First-principles data

rhombohedral Li2KP (R-3m) was studied in r2SCAN0, where its calculated band gap equals 2.2 eV.

Within DD-r2SCANH, Cs4AuCuAs2 (C2/m) (at 8 GPa) is found to have a calculated smallest direct gap of 1.568 eV.

Within HISS, Zn3TeS2 (I212121) (+1% biaxial strain in the (001) plane) is found to have a calculated band gap of 2.4 eV.

hexagonal Na2Cs4AsP (P-6m2) was studied in HSE06 (remark: doubtful: it relaxed to a cell whose proportions differ from the given one's by over 8%), where its calculated band gap equals 0.7 eV.

Within PBEsol, Ta3WMo2 (P4/mmm) is found to have an average volume per atom of 16 Å^3/atom.

Within rMS-RPBEl, FeNiF6 (R-3) (remark: doubtful: it includes the strain energy of another functional's geometry) is found to have a heat of formation of -1.7 eV/atom.

Within rigid-ion Morse (force field), orthorhombic Zr2CaSrO6 (Imm2) is found to have an average volume per atom of 14 Å^3/atom.

Within PET-OMAD-S (machine-learned potential), tetragonal Ta2TiN (P4/nmm) is found to have an average volume per atom of 14 Å^3/atom.

Within HISS, cubic Zn2AgZr (F-43m) is found to have an incompressibility of 112 GPa.

Within HSE03, tetragonal In2ZnTi2Zr (I4/mmm) is found to have an average volume per atom of 19 Å^3/atom.

Ga2Se2Te (I41md) (+3% biaxial strain in the (100) plane) was studied in MS1, where its energy difference ΔE with respect to the unstrained lattice equals 9.624 meV atom⁻¹ and its mean in-plane stress σ∥ (positive = tensile) equals 1.463 GPa.

monoclinic Cu2GeS3 (+0.8% strain applied along the [001] axis) was studied in r²SCAN, where its energy difference ΔE with respect to the unstrained lattice equals 0.348 meV atom⁻¹ and its uniaxial stress σ (positive in tension) equals 0.766 GPa.

TlAuI2 (C2/m) (-1% uniaxial strain along [001]) was studied in r²SCAN (remark: without LO-TO splitting), where its highest-frequency Γ mode without LO–TO splitting equals 198 cm^-1.

tetragonal CuAuSrGe2 (I-4m2) was studied in PBEsol, where its (ρλ)_c equals 10.47 10⁻¹⁶ Ω m².

TiW2RuN4 (P-3m1) was studied in PBEsol, where its calculated band gap equals 0.0 eV.

PbSn3Te4 (Cmmm) was studied in r²SCAN, where its calculated band gap equals 0.2 eV.

Within PBEsol, orthorhombic Ca2GeSe4 (Ama2) is found to have a calculated band gap of 1.5 eV.

LiZrNO (Pmmn) was studied in r²SCAN, where its calculated band gap equals 2.1 eV.

Ca4La4IrRu (I4/mmm) (-1% biaxial strain in the (001) plane) was studied in PBEsol, where its frequency of the lowest Γ-point optical mode (negative values denote imaginary frequencies) equals -28.51 cm^-1.

Within PBEsol, orthorhombic InCr2B2 (Cmmm) (+1.5% strain applied along the [010] axis) is found to have an average volume per atom of 11 Å^3/atom.

Within rSCAN, rhombohedral BiLi2NaI6 (R3) (remark: doubtful: it includes the strain energy of another functional's geometry) is found to have a heat of formation of -1.2 eV/atom.

monoclinic GaHg2AgSeS3 (Cm) was studied in PET-OMAD-S (machine-learned potential), where its S-wave velocity of the polycrystalline material equals 1.617 km s⁻¹ and its Debye temperature ΘD from the average sound velocity equals 188.4 K.

Sr2AuGa3 (P-6m2) was studied in MS-PBEl, where its D(E) averaged from about 0.2 eV below to about 0.2 eV above EF equals 0.694 states/eV per atom.

tetragonal Ga6AuCa (P4/mmm) was studied in PBEsol (remark: without LO-TO splitting), where its highest-frequency Γ mode without LO–TO splitting equals 248 cm^-1.

Measurements on ScTe (P63/mmc) find a volume of 24.71 Å³/atom (293 K, diffraction). Within HSE06, hexagonal ScTe (P63/mmc) is found to have an average volume per atom of 25 Å^3/atom.

Within r2SCAN+rVV10, hexagonal Cu2Si (P-62m) is found to have a D(E) averaged from about 0.2 eV below to about 0.2 eV above EF of 0.207 states/eV per atom.

Within r²SCAN, tetragonal MoCs2F5 (P4/mmm) (remark: not the ground state) is found to have an average volume per atom of 23 Å^3/atom.

Within PET-OMat-S (machine-learned potential), monoclinic ordered Si0.25Ge0.75N (Pm) is found to have a S-wave velocity of the polycrystalline material of 4.121 km s⁻¹ and a Debye temperature ΘD from the average sound velocity of 560.2 K.

orthorhombic CoSi (Immm) (applied [010]–[001] shear of +2.25%) was studied in HISS, where its D(E) averaged from about 0.2 eV below to about 0.2 eV above EF equals 0.154 states/eV per atom, its ⟨vF⟩ equals 6.123 10⁵ m/s, its energy difference ΔE with respect to the unstrained lattice equals 2.725 meV atom⁻¹ and its shear stress τ equals 3.552 GPa.

Within PBEsol, Hf3MoAl2 (P-3m1) is found to have an incompressibility of 142 GPa.

rhombohedral Zn5SSe3Te (R3m) was studied in PBEsol (remark: doubtful), where its lattice thermal conductivity κL along c at 300 K equals 7.951 W/(m·K).

Within AM05, cubic InIrFeHf (F-43m) (biaxially strained by +1.2% in the (110) plane) is found to have a D(E) averaged from about 0.2 eV below to about 0.2 eV above EF of 0.294 states/eV per atom and a ⟨vF⟩ of 2.347 10⁵ m/s.